Computed values

## orthorhombic palladium diselenide (Pbca)
HSE06+D3 results
E_form: -0.37 eV/atom

## demicheleite-(Cl) (bismuth thiochloride) (Pnma)
r²SCAN+rVV10, corrected for spin-orbit coupling results
E_form: -0.72 eV/atom
observed: formation enthalpy = -208 kJ/mol (give or take 0.023, at 298 K, from decomposition pressures)

## L21-Ni₂TiAl
LAK results
Ni spin magnetic moment ms: 0.57 μB

## half-Heusler HfCoSb (F4̄3m)
AM05 results
bulk elastic modulus: 157 GPa